First-principles data

When MnSrGe [P4/nmm, tetragonal] (uniaxially strained by +2% along [001]) is calculated with WC, the average DOS within approximately ±0.2 eV of the Fermi level is 0.672 states/eV per atom, the spin polarisation in the vicinity of the Fermi level is -28.56 % and the largest atomic spin magnetic moment is 2.219 μ_B. When unstrained MnSrGe (P4/nmm) is measured, the ordered moment is 3.29 μB (for Mn, at a low temperature, by neutron diffraction).
We ran PBEsol+SOC on Al$_3$FeTaZr [R3m, rhombohedral] and found that its average DOS within approximately ±0.2 eV of the Fermi level is 0.804 states/eV per atom, its largest atomic spin magnetic moment is 1.773 μ_B and its largest single-atom μ$_{orb}$ (magnitude) is 0.111 μ_B.
We ran rev-vdW-DF2 on NiAs-type TiAs [P6$_3$/mmc, hexagonal] (sheared by +3% between the [11$\bar{2}$0] and [1$\bar{1}$00] axes) and found that its average DOS within approximately ±0.2 eV of the Fermi level is 0.825 states/eV per atom, its average band velocity magnitude at E$_F$ is 2.893 10⁵ m/s, its strain energy is 2.585 meV per atom and its shear stress σ$_s$ is 1.548 GPa.
When PtCo$_5$ [Cmmm, orthorhombic] is calculated with DFT (r2SCAN), the average DOS within approximately ±0.2 eV of the Fermi level is 0.702 states/eV per atom, the spin polarisation in the vicinity of the Fermi level is -64.69 %, the shear modulus (VRH average) is 104.8 GPa, the Young's modulus E in the Hill approximation is 269.3 GPa, the largest atomic spin magnetic moment is 2.061 μ_B and the ν$_{VRH}$ is 0.285.
We ran OFR2 on InNiY [P$\bar{6}$2m, hexagonal] and found that its average DOS within approximately ±0.2 eV of the Fermi level is 0.790 states/eV per atom.
When Mo$_3$V [Immm, orthorhombic] is calculated with HSE03, the average DOS within approximately ±0.2 eV of the Fermi level is 0.387 states/eV per atom and the average band velocity magnitude at E$_F$ is 7.842 10⁵ m/s.
We ran DFT (r2SCAN) on BaAs$_2$ [P2$_1$/m, monoclinic] (constrained to the CaAs$_2$ lattice) (remark: doubtful: a control may not isolate what it is meant to, or may not be quite as described) and found that its average DOS within approximately ±0.2 eV of the Fermi level is 0.142 states/eV per atom.
When Hf2Nb2CN [Cmmm] (on the lattice of Hf2Zr2CN) is calculated with DFT (PBEsol), the average DOS within approximately ±0.2 eV of the Fermi level is 0.530 states/eV per atom, the orientationally averaged unscreened plasma frequency is 3.790 eV and the direction-averaged ρλ is 14.62 10⁻¹⁶ Ω m².
We ran HSEsol on GaPt$_2$Ti [P6$_3$/mmc, hexagonal] and found that its average DOS within approximately ±0.2 eV of the Fermi level is 0.319 states/eV per atom.
When CuHf$_5$ [P4/mmm, tetragonal] is calculated with optB88-vdW, the average DOS within approximately ±0.2 eV of the Fermi level is 1.136 states/eV per atom.
We ran DFT (PBEsol) on Zn$_2$MgSb$_2$ [P$\bar{3}$m1, trigonal] and found that its average DOS within approximately ±0.2 eV of the Fermi level is 0.187 states/eV per atom.
We ran DFT (PBEsol) on rutile RuO$_2$ (biaxially strained by -0.75% in the (001) plane) and found that its average DOS within approximately ±0.2 eV of the Fermi level is 0.567 states/eV per atom, its strain energy is 1.612 meV per atom and its ⟨σ$_∥$⟩ (tension positive) is -3.309 GPa.
We ran DFT-LDA on RhTi$_2$ [I4/mmm, tetragonal] (biaxially strained by +1% in the (100) plane) and found that its average DOS within approximately ±0.2 eV of the Fermi level is 0.525 states/eV per atom and its average band velocity magnitude at E$_F$ is 3.822 10⁵ m/s.
We ran DFT-LDA on In$_3$TiN$_4$ [Pm, monoclinic] and found that its average DOS within approximately ±0.2 eV of the Fermi level is 0.466 states/eV per atom.
When In2Al2PSb3 [R3m] is calculated with vdW-DF-C09, the average DOS within approximately ±0.2 eV of the Fermi level is 0.052 states/eV per atom.
When Al$_3$CuPd$_2$ [P4/mmm, tetragonal] is calculated with SOGGA, the average DOS within approximately ±0.2 eV of the Fermi level is 0.271 states/eV per atom.
We ran DFT-LDA on AlB2-type ZrB$_2$ (biaxially strained by +1% in the (10$\bar{1}$0) plane) and found that its average DOS within approximately ±0.2 eV of the Fermi level is 0.101 states/eV per atom, its strain energy is 3.980 meV per atom and its ⟨σ$_∥$⟩ (tension positive) is 6.319 GPa.
When V$_2$PtSi$_2$ [P4/mbm, tetragonal] is calculated with hybrid DFT (HSE06), the average DOS within approximately ±0.2 eV of the Fermi level is 0.546 states/eV per atom.
We ran DFT (PBEsol) on RhRu$_7$ [Fmm2, orthorhombic] and found that its average DOS within approximately ±0.2 eV of the Fermi level is 0.803 states/eV per atom.
When WVHf [P3m1, trigonal] is calculated with DFT (r2SCAN), the average DOS within approximately ±0.2 eV of the Fermi level is 1.043 states/eV per atom, the average band velocity magnitude at E$_F$ is 3.041 10⁵ m/s, the orientationally averaged unscreened plasma frequency is 4.609 eV, the ab-plane unscreened plasma frequency is 3.948 eV, the Drude plasma energy ħω_p along the c axis is 5.705 eV and the direction-averaged ρλ is 9.154 10⁻¹⁶ Ω m².
We ran OFR2 on InN [P-6m2] and found that its average DOS within approximately ±0.2 eV of the Fermi level is 0.167 states/eV per atom and its average band velocity magnitude at E$_F$ is 3.793 10⁵ m/s.
When TiScBa$_2$O$_6$ [Fm$\bar{3}$m, cubic] (constrained to the Ba$_2$ScSnO$_6$ lattice) is calculated with DFT-LDA, the average DOS within approximately ±0.2 eV of the Fermi level is 0.679 states/eV per atom.
We ran DFT (r2SCAN) on AlCu$_2$Ti [Fm$\bar{3}$m, cubic] (biaxially strained by -1.6% in the (001) plane) and found that its average DOS within approximately ±0.2 eV of the Fermi level is 0.393 states/eV per atom, its average band velocity magnitude at E$_F$ is 5.277 10⁵ m/s, its strain energy is 2.309 meV per atom and its ⟨σ$_∥$⟩ (tension positive) is -2.160 GPa.
We ran hybrid DFT (HSE06) on NiZr$_2$Sb [Amm2, orthorhombic] and found that its average DOS within approximately ±0.2 eV of the Fermi level is 0.594 states/eV per atom, its average band velocity magnitude at E$_F$ is 3.465 10⁵ m/s, its shear modulus (VRH average) is 63.53 GPa, its Young's modulus E in the Hill approximation is 164.7 GPa, its ν$_{VRH}$ is 0.296 and its longitudinal wave velocity of the polycrystalline aggregate is 5.336 km s⁻¹.
We ran WC on Al$_2$CuPt$_3$ [P3m1, trigonal] (biaxially strained by +2.4% in the (0001) plane) and found that its average DOS within approximately ±0.2 eV of the Fermi level is 0.506 states/eV per atom, its strain energy is 12.88 meV per atom and its ⟨σ$_∥$⟩ (tension positive) is 5.670 GPa.
When Ni$_2$ReTi$_3$ [P4/mmm, tetragonal] (uniaxially strained by +3% along [100]) is calculated with MS-B86bl, the average DOS within approximately ±0.2 eV of the Fermi level is 1.054 states/eV per atom, the strain energy is 5.908 meV per atom and the uniaxial stress (+ tensile, − compressive) is 4.699 GPa.
When Ga$_2$ZnAu$_2$La [P$\bar{3}$m1, trigonal] is calculated with OFR2, the average DOS within approximately ±0.2 eV of the Fermi level is 0.456 states/eV per atom.
When HfTiCu [I4mm] (-3% uniaxial strain along [100]) is calculated with DFT (r2SCAN), the average DOS within approximately ±0.2 eV of the Fermi level is 0.465 states/eV per atom, the average band velocity magnitude at E$_F$ is 3.781 10⁵ m/s, the strain energy is 7.117 meV per atom and the uniaxial stress (+ tensile, − compressive) is -4.806 GPa.
We ran hybrid DFT (HSE06) on ScTeSe [Cm] and found that its average DOS within approximately ±0.2 eV of the Fermi level is 0.236 states/eV per atom.
We ran DFT (r2SCAN) on TiSc$_2$N$_3$ [P$\bar{3}$m1, trigonal] (constrained to the Sc$_2$HfN$_3$ lattice) and found that its average DOS within approximately ±0.2 eV of the Fermi level is 0.255 states/eV per atom, its orientationally averaged unscreened plasma frequency is 4.089 eV, its ab-plane unscreened plasma frequency is 4.621 eV, its Drude plasma energy ħω_p along the c axis is 2.730 eV, its direction-averaged ρλ is 16.55 10⁻¹⁶ Ω m² and its in-plane ρ$_0$ × λ (⊥ c) is 13.07 10⁻¹⁶ Ω m².
We ran hybrid DFT (HSE06) on IrNbZr$_2$ [Ama2, orthorhombic] and found that its average DOS within approximately ±0.2 eV of the Fermi level is 0.771 states/eV per atom.
When Au$_2$B [P6$_3$/mmc, hexagonal] is calculated with r2SCAN+SOC, the average DOS within approximately ±0.2 eV of the Fermi level is 0.330 states/eV per atom.